Crystal; Symmetry; System; Theory; Remark; Result; observed
AgGa2AsSe2; I-4m2; -; r2SCAN+rVV10; -; largest principal value of the r2SCAN BTE lattice thermal conductivity tensor at 300 K 2.23 W/m·K; -
orthorhombic Rb2VO3; Cmcm; -; r2SCAN+U; the magnetic order is undecided; "largest local moment 0.75 μ_B; magnetisation μ0M 0.11 T; energy by which FM order is favored over the best competing order 0.0 meV per magnetic atom"; -
orthorhombic VNiSi; Pnma; -; DFT (r2SCAN); -; net spin moment 0.00 μ_B/atom; -
Pb2La4I2Cl; P-3m1; -; rev-vdW-DF2; -; "calculated density 6.50 g/cm3; decomposition energy ΔEd (compound minus competing phases) 56 meV/atom; total DOS at the Fermi energy 0.35 per eV per atom"; -
orthorhombic Zn3WN4; Pmn2_1; -; r2SCAN with the gap of HSE06, with independent particles; -; "film extinction coefficient at 193 nm 1.34; real part of the film's complex refractive index at 193 nm 2.71"; -
Pb2O(SO4); C2/m; -; DFT (r2SCAN); -; "average sound velocity vm 1.59 km s⁻¹; highest acoustic velocity v_max over all propagation directions 3.72 km s⁻¹; slowest speed of sound in any crystal direction 0.64 km s⁻¹; longitudinal acoustic impedance of the polycrystalline aggregate 21.2 MRayl; κ_min (Cahill, 300 K) 0.51 W/m·K"; -
cubic CrAl7; Fm-3m; -; DFT (r2SCAN); -; atomic volume 15.6 Å³/atom; -
monoclinic Sc2Mo; P2_1/m; NSP calculation; DFT (r2SCAN); -; ΔHf 0.20 eV per atom; -
Ba2GeSe2S2; Ama2; -; r2SCAN+rVV10; -; ΔHf -1.65 eV per atom; -
tetragonal Zr2CoGa8; P4/mmm; -; DFT (r2SCAN); -; "majority-minus-minority spin polarisation of the current 0.00 %; minimum plasma energy ħω_p over all directions 3.31 eV; plasma frequency maximized over polarization directions 5.61 eV; resistivity × mean free path (ρλ) 14.0 10⁻¹⁶ Ω m²; resistivity times electron mean free path along the axis where the product is smallest 11.3 10⁻¹⁶ Ω m²; (ρλ)_max (worst axis) 26.5 10⁻¹⁶ Ω m²"; -
KTiIO6; P312; -; hybrid DFT (HSE06); -; calculated band gap 3.86 eV; -
orthorhombic NaCu2O2; Pnma; -; DFT (r2SCAN); -; "largest local moment 0.60 μ_B; magnetisation μ0M 0.00 T; energy by which FM order is favored over the best competing order -5 meV per magnetic atom"; ordered moment = 0.56 μB (for Cu, on the magnetic Cu²⁺ site, by neutron diffraction)
cubic cadmium peroxide; Pa-3; -; HSEsol; -; atomic volume 12.1 Å³/atom; -
cubic ordered Ge0.125Si0.875; P-43m; -; DFT (r2SCAN); -; "λ (r2SCAN, 0.1 holes/atom) 0.35; logarithmic average frequency of the Eliashberg function α²F(ω) from r2SCAN with 0.1 doped holes per atom 29.8 meV; superconducting Tc from an anisotropic r2SCAN calculation at a hole concentration of 0.1 per atom 0.5 K; r2SCAN superconducting transition temperature at a doping of 0.1 holes per atom 0.5 K"; -
monoclinic Ba3TiNb4O15; Pc; -; DFT (r2SCAN); -; "G 62 GPa; modulus of elasticity 161 GPa"; -
rhombohedral Sr3Sc4O9; R3; -; r2SCAN+rVV10; -; atomic volume 13.6 Å³/atom; -